Simulation summary

Within r2SCAN, tetragonal Fe4Pt6CoNi (P4/mmm) (4 GPa) is found to have an average DOS within approximately ±0.4 eV of the Fermi level of 0.723 states/eV per atom, a spin polarisation near the Fermi level of -57.71 % and a largest single-site spin moment (m_max) of 3.253 μB.
Within HSE06+D3, CO2 phase III is found to have a calculated density of 1.606 g cm⁻³, an average nearest-neighbor distance of 1.162 Å, a unit-cell parameter c of 6.561 Å and a min. NN distance for C of 1.162 Å. In the lab, CO2 (cubic, Pa-3) shows a density of 1.56 g/cm³ (194 K).
wurtzite InP was studied in HSE06, where its calculated band gap Eg equals 1.47 eV. Measurements on InP (P63mc) find a band gap of 1.42 eV (nanostructure, 300 K, photoluminescence).
Within HSEsol, orthorhombic LuZrSi2 (Amm2) (keeping the YLuSi2 lattice) is found to have a calculated band gap Eg of 0.00 eV.
Within r2SCAN, Lu6In2N (Fm-3m) is found to have an average DOS within approximately ±0.2 eV of the Fermi level of 0.888 states/eV per atom, a G_Hill of 42.36 GPa, a Hill-averaged Young's modulus of 105.9 GPa, a c11 of 112.9 GPa, a c12 of 49.36 GPa and a c44 of 51.34 GPa.
orthorhombic TaTi3Si2 (Fmm2) was studied in r2SCAN, where its formation energy per atom equals -0.71 eV per atom.
Ag5Cu3 (I4mm) (-2% uniaxial strain along [100]) was studied in LDA, where its calculated band gap Eg equals 0.00 eV.
Within MVS, monoclinic La2YIn3Te6 (C2/m) (remark: doubtful) is found to have an average electron effective mass of 0.67 m0.
Within HSE06, tetragonal Ni2CuIn (P4/mmm) (remark: doubtful: it includes the strain energy of another functional's geometry) is found to have a formation energy per atom of -0.09 eV per atom.
Within HSEsol, monoclinic Ga4AlBAs4Sb2 (Cm) is found to have a calculated lowest direct band-gap energy E_dir of 1.070 eV and a directional harmonic mean hole mass ⟨1/mh*⟩⁻¹ of 0.148 m0.
Within r2SCAN, orthorhombic ordered Ga0.75Al0.25P0.75As0.25 (Pmm2) is found to have a formation energy per atom of -0.55 eV per atom.
Within r2SCAN+rVV10, monoclinic LiCuIn2Se2S2 (C2) is found to have a directional harmonic mean hole mass ⟨1/mh*⟩⁻¹ of 0.477 m0.
Within HSE06, rhombohedral LiAg2PCl6 (R3) is found to have a calculated lowest direct band-gap energy E_dir of 4.415 eV.
trigonal CsScMnI6 (P312) (under biaxial strain of -1.5% in the (0001) plane) was studied in LDA, where its calculated band gap Eg equals 1.48 eV.
monoclinic La2SiO5 (C2/c) (under biaxial strain of -1.5% in the (001) plane) was studied in AM05, where its calculated band gap Eg equals 4.19 eV. In experiments on La2SiO5 (P21/c), the optical gap is 4.94 eV (undoped, indirect Tauc plot, diffuse reflectance).
cubic ordered Zn0.25Cd0.75Te (Pm-3m) was studied in LDA, where its calculated band gap Eg equals 0.00 eV.